First-principles data

At the DFT (PBEsol) level, rhombohedral ordered In₀.₅Al₀.₅P₀.₂₅Sb₀.₇₅ (R3m, No. 160) shows a volume per atom of 29.4 Å³ per atom.

At the mBEEF level, AlB2-type magnesium diboride shows a density of states N(E) averaged over approximately E_F ± 0.2 eV of 0.216 states/eV per atom and an average Fermi velocity of 8.588 10⁵ m/s.

At the MS-B86bl level, hexagonal Al1 Sn1 Zr6 (P6̄m2, No. 187) shows an E_f of -0.35 eV/atom.

At the r2SCAN meta-GGA level, tetragonal Ag1 La5 S8 (I4̄, No. 82) shows a lattice constant a of 8.703 Å, a cell parameter along the c axis of 8.794 Å, a mass density of 5.279 g/cm^3 and an average distance from each atom to its closest neighbor of 2.877 Å.

At the DFT-LDA level, trigonal C3 Si1 Ta1 Ti1 (P3m1, No. 156) (remark: doubtful: it includes the strain energy of another functional's geometry) shows an E_f of -0.02 eV/atom.

According to DFT (PBEsol), rhombohedral B1 In3 N7 Sc3 (R3m, No. 160) has a wavenumber of the lowest-lying optical phonon at the Brillouin zone centre (negative if imaginary) of -606.9 cm⁻¹.

According to PBEsol+DMFT, gamma-TiCu (P4/nmm) (-3% biaxial strain in the (110) plane) has a calculated energy band gap of 0.00 eV.

At the DFT (PBEsol) level, Sc3In2AlN6 (P-3m1) shows a C13 of 102.8 GPa, a C33 of 399.2 GPa, a C44 of 98.85 GPa, a Poisson's ratio (Hill) of 0.261, a speed of sound (longitudinal, polycrystalline) of 7.851 km s⁻¹ and a polycrystalline shear wave velocity of 4.463 km s⁻¹.

At the MACE-MPA-0+D3(BJ) (machine-learned potential) level, antiperovskite Sr₃SnO (Pm3̄m, No. 221) (+0.8% uniaxial strain along [001]) (remark: without LO-TO splitting) shows a top zone-centre optical mode of 235 cm⁻¹.

At the HSE06 hybrid DFT level, Cd5ZnSe4Te2 (Cm) shows an E_f of -0.71 eV/atom.

According to HSE06 hybrid DFT, hexagonal zirconium nitride (P6̄2m, No. 189) (-1.2% biaxial strain in the (0001) plane) has a calculated energy band gap of 0.00 eV. Experiment gives unstrained ZrN (Fm-3m) a band gap of 0 eV (a metal, no gap).

According to DFT-LDA, tetragonal Cd1 Ge1 Rb2 S4 (I4̄, No. 82) has an electron effective mass of 0.32 mₑ.